vdW-DF-C09 predicts that Y₆CSb₂S₃ (C2/m) (remark: doubtful: it includes the strain energy of another functional's geometry) has an E_form of -1.62 eV/atom. TASK predicts that CoNi4 (I4/mmm) (on the lattice of RhNi4) has a density of states within about 0.2 eV of the Fermi energy of 1.300 states/eV per atom, a spin polarisation in the vicinity of the Fermi level of -80.10 % and a largest local magnetic moment (spin contribution) of 2.041 μ_B. Experiment gives unstrained SrAl2O4 (P21) an optical gap of 6.5 eV (onset of fundamental absorption in VUV spectra). DFT-HSE06 predicts that monoclinic strontium monoaluminate ((100) in-plane biaxial strain of -1.5%) has a calculated band-gap energy of 6.05 eV. DFT-HSE06 gives Bi₂SbAsS₆Se₂ (P1) a mass per unit volume of 4.287 g/cm³, a mean NN distance of 2.335 Å, a cell length a of 6.209 Å, a unit-cell parameter b of 7.050 Å, a lattice parameter c of 8.559 Å and a mean distance d_avg of the 4 nearest atoms from the Bi site of 2.762 Å. DFT-HSE06 predicts that K₂SI₃Br₃ (Fmm2) (+2.4% (001) biaxial strain, out-of-plane dimension fixed) has a calculated band-gap energy of 1.64 eV. DFT-PBEsol gives RhCa₂ (I4/mcm) a density of states within about 0.2 eV of the Fermi energy of 0.579 states/eV per atom, a G_VRH of 22.49 GPa, a Young's modulus (Voigt–Reuss–Hill average) of 58.41 GPa, an energy relative to the Fm-3m phase of -123.5 meV atom⁻¹, a ν (Hill average) of 0.299 and a polycrystalline longitudinal sound velocity of 4.372 km/s. rev-vdW-DF2 gives CuLi₃I₄ (Amm2) an electron effective mass of 0.27 m₀. DFT-PBEsol gives AgRb₂Fr₃SbP (R3m) (using the Fr₃K₂AgSbP cell parameters) an electron effective mass of 0.15 m₀. DFT-r2SCAN predicts that LiSr₂O₂I (R-3m) has an electron effective mass of 0.48 m₀. DFT-PBEsol predicts that MgPd6In (P4/mmm) has an E_form of -0.44 eV/atom. DFT-r2SCAN predicts that AlTi₂N (P6₃/mmc) (+1.5% (11-20) biaxial strain, out-of-plane dimension fixed) has a mean NN distance of 2.283 Å, a d_min(Al–first shell) of 2.864 Å and a maximum first-shell bond length around aluminum of 3.015 Å. DFT-r2SCAN predicts that CdBaO₂ (P4/nmm) has an E_form of -2.00 eV/atom. In experiments on Cl (Cmce), the volume is 28.86 Å³/atom (113 K, diffraction). PET-MAD-S 1.6+D3(BJ) (machine-learned potential) gives elemental chlorine (Cl) (Pbca) an average volume per atom of 27.4 Å³ per atom. DFT-PBEsol gives Ni8AuInSn2 (P3m1) a density of states within about 0.4 eV of the Fermi energy of 0.890 states/eV per atom. DFT-PBEsol predicts that ZnMgPbSe₃ (P3m1) has an E_form of -0.67 eV/atom. HSE06@PBE gives YGaIn₄N₆ (P3) a calculated lowest direct bandgap of 1.585 eV.